Formula  Space group  Functional  Volume [Å³ per atom]  measured
rhombohedral Dy<sub>6</sub>TeO<sub>12</sub>  #148  r2SCAN  14  -
cubic HfMnCo<sub>4</sub>  #216  r2SCAN  13  -
tetragonal SrCu<sub>9</sub>Au<sub>4</sub>  #140  r2SCAN  15  -
trigonal CaLaAl<sub>4</sub>Si<sub>4</sub>  #164  r2SCAN  21  -
tetragonal MnPt  #123  r2SCAN  15  volume = 14.66 Å³/atom (diffraction)
monoclinic ordered In<sub>0.125</sub>Al<sub>0.875</sub>N  #8  r2SCANh  11  -
cubic Nb  #229  r2SCAN  18  volume = 18.07 Å³/atom (diffraction)
Sr2MgMoO6  I4/m  r2SCAN+U  12  Sr2MgMoO6 (P-1): volume = 12.29 Å³/atom (diffraction)